At the r2SCAN meta-GGA level, SrC2O4·H2O [P-1, no. 2] shows a volume per atom of 12.3 Å³ per atom. In the lab, it shows a volume of 12.10 Å³/atom (300 K, diffraction). According to r2SCAN+rVV10, C12H14CoF2N2O8 [C2/m] has a volume per atom of 9.1 Å³ per atom. Measurements on it find a volume of 9.67 Å³/atom (293 K, diffraction). At the r2SCAN meta-GGA level, Cs2BaAs2O6 [C2/m, no. 12] shows a volume per atom of 21.1 Å³ per atom. At the r2SCAN meta-GGA level, intermetallic CrPt6Cu5 [Immm, no. 71] shows a volume per atom of 13.6 Å³ per atom. According to r2SCAN+U, zinc manganese iridium oxide (ZnMnIrO6) [P-31c, no. 163] has a volume per atom of 10.4 Å³ per atom. At the r2SCAN meta-GGA level, Ru4AlGe3 [P4/mmm] shows a volume per atom of 13.5 Å³ per atom. According to r2SCAN meta-GGA, barium lanthanum silicide (BaLa2Si6) [P6/mmm, no. 191] has a volume per atom of 22.8 Å³ per atom. At the r2SCAN meta-GGA level, RbTc(PO4)2 [C2/m, no. 12] shows a volume per atom of 14.9 Å³ per atom. According to r2SCAN+rVV10, Sr5OSe4 [I4, no. 79] has a volume per atom of 27.9 Å³ per atom. According to r2SCAN meta-GGA, intermetallic CaRuRh2Ga4 [R-3m, no. 166] has a volume per atom of 16.8 Å³ per atom. According to r2SCAN meta-GGA, zirconium titanium niobium nitride (ZrTi2NbN4) [P2/m, no. 10] has a volume per atom of 10.4 Å³ per atom. According to r2SCAN meta-GGA, intermetallic WPt3Zn2 [P4/mmm, no. 123] has a volume per atom of 14.6 Å³ per atom. According to r2SCAN+rVV10, C16H13IN2O [P-1] has a volume per atom of 10.2 Å³ per atom. At the r2SCAN+U level, zinc nickel fluoride (ZnNiF5) [P21/c, no. 14] shows a volume per atom of 11.3 Å³ per atom. At the r2SCAN meta-GGA level, Ti2Mn2Ir2GeSi [P-4m2] shows a volume per atom of 13.0 Å³ per atom. According to r2SCAN meta-GGA, niobium indium boride (Nb2InB) [R-3m, no. 166] has a volume per atom of 16.5 Å³ per atom. According to r2SCAN meta-GGA, scandium silicide (Sc2Si) [P-62m, no. 189] has a volume per atom of 20.3 Å³ per atom. According to r2SCAN meta-GGA, lanthanum nickel germanide (La3Ni4Ge4) [Immm, no. 71] has a volume per atom of 19.3 Å³ per atom. According to r2SCAN meta-GGA, intermetallic SrIr5Zn7 [Imm2, no. 44] has a volume per atom of 15.9 Å³ per atom. According to r2SCAN meta-GGA, IrZn3 [I4/mmm] has a volume per atom of 13.6 Å³ per atom. According to r2SCAN meta-GGA, Sn3B4O9 [P21/c, no. 14] has a volume per atom of 13.2 Å³ per atom. According to r2SCAN+rVV10, HgGa2I2 [R-3m] has a volume per atom of 32.0 Å³ per atom. At the r2SCAN+U level, braunite Mn7SiO12 shows a volume per atom of 10.5 Å³ per atom. When Mn7SiO12 (I41/acd) is measured, the volume is 10.19 Å³/atom (diffraction). According to r2SCAN+U, TlSr2Cu2AmO7 [Pmm2, no. 25] has a volume per atom of 13.7 Å³ per atom. At the r2SCAN meta-GGA level, magnesium zirconium palladium antimonide (MgZrPd2Sb2) [I-42d, no. 122] shows a volume per atom of 21.2 Å³ per atom. At the r2SCAN meta-GGA level, gadolinium scandium sulfide (Gd3Sc2S7) [Cm, no. 8] shows a volume per atom of 21.7 Å³ per atom. At the r2SCAN meta-GGA level, intermetallic Sc4Pt2Ga [R-3m, no. 166] shows a volume per atom of 19.8 Å³ per atom. At the r2SCAN meta-GGA level, tantalum platinum nitride (Ta3PtN) [P21/m, no. 11] shows a volume per atom of 14.6 Å³ per atom. At the r2SCAN+rVV10 level, Pb9(ClO4)2F16 [R-3, no. 148] shows a volume per atom of 16.3 Å³ per atom. In experiments on it, the volume is 16.84 Å³/atom (150 K, diffraction). At the r2SCAN+rVV10 level, C10H10N8O6S [C2/c, no. 15] shows a volume per atom of 9.2 Å³ per atom. According to r2SCAN meta-GGA, AuAs3 [Pmm2] has a volume per atom of 20.0 Å³ per atom. At the r2SCAN meta-GGA level, copper antimonide (Cu5Sb) [Cmmm, no. 65] shows a volume per atom of 13.3 Å³ per atom.